Simulation summary

Compound, Symmetry, System, Functional, Remark, Result, measured
WVAs2Cl2, P-6m2, -, PBE+D3(BJ), -, atomic volume 17 A^3/atom, -
InSe, -, "two-dimensional (2D) nanosheet, biaxially strained in plane by +0.75%", PBE, -, hole effective mass m_h* harmonically averaged over directions 3.267 m0; elastic strain energy 0.774 meV per atom; mean in-plane stress (σ_xx + σ_yy)/2 (negative in compression) 0.451 N/m, -
TaN, "P63/mmc, no. 194", -, PBE, -, atomic volume 11 A^3/atom, volume 9.89 Å³/atom (diffraction)
CaCd2As2, "P-3m1, no. 164", "(0001) biaxial strain, ε = -0.5%", PBE, doubtful: the gap is so narrow that the bands may be inverted, average electron effective mass 0.03 m0, -
ordered Sr0.5Ca0.5CuSb, "P-3m1, no. 164", uniaxial [0001] strain of -2%, PBE, -, lattice parameter along the a axis 4.526 Å; lattice parameter c 8.387 Å; mass density 5.562 g/cm^3; avg. NN distance r_NN 2.851 Å; smallest first-neighbour distance of calcium 3.240 Å; maximum distance from Ca to its first-shell neighbors 3.291 Å, -
WVS2Se2, "P3m1, no. 156", -, rev-vdW-DF2, -, "mass density 6.683 g/cm^3; avg. NN distance r_NN 2.428 Å; lattice parameter along the a axis 3.236 Å; lattice parameter c 12.51 Å; ⟨d_NN⟩ (V site, 6-fold coordination) 2.421 Å", -
V4CP2, P-62m, "-4.5% uniaxial strain along [11-20], other dimensions held", PBE, -, "near-Fermi-level density of states (DOS, window half-width ≈ 0.4 eV) 0.606 states/eV per atom; elastic strain energy 30.33 meV per atom; uniaxial stress (tension positive) -19.31 GPa", -
ordered Sc0.5Al0.5N, "P3m1, no. 156", -, LDA, -, calculated minimum direct band gap 3.216 eV, -
MoTiN2, "P-6m2, no. 187", -, PBE, -, "near-Fermi-level density of states (DOS, window half-width ≈ 0.2 eV) 0.601 states/eV per atom; mean magnitude of the group velocity on the Fermi surface 2.534 10⁵ m/s", -
FeCo, C2/m, on the lattice of RuCo, PBE, -, calculated energy gap 0.0 eV, "unstrained FeCo (phase not stated): band gap 0 eV (metallic, no gap)"
WV2, Fd-3m, -, PBE, -, polycrystalline Poisson's ratio ν (Hill average) 0.319; isotropic aggregate V_P 5.707 km/s; shear sound speed (polycrystalline) 2.939 km/s; Debye temperature (elastic) 404.0 K, -
Co3Sn2Te2, R-3m, -, PBEsol, -, "mass density 8.871 g/cm^3; avg. NN distance r_NN 2.529 Å; lattice parameter along the a axis 5.430 Å; lattice parameter c 14.72 Å; ⟨d_NN⟩ (Te site, 3-fold coordination) 2.415 Å", -
TiCoPtAl, Pmmm, -, r2SCAN, -, "near-Fermi-level density of states (DOS, window half-width ≈ 0.2 eV) 0.724 states/eV per atom; mean magnitude of the group velocity on the Fermi surface 3.004 10⁵ m/s", -
Li2CdSiO4, C2/m, -2.4% biaxial strain in the (001) plane, PBE, -, average electron effective mass 0.45 m0, -
Mg2VCr2O8, "Cmce, no. 64", -, PBE+U, -, E_form -2.4 eV per atom, -
ferroelectric LiNbO3, R3c, at 1.5 GPa, PBEsol, -, atomic volume 10 A^3/atom, LiNbO3 (R3c) at ambient pressure: volume 10.55 Å³/atom (diffraction)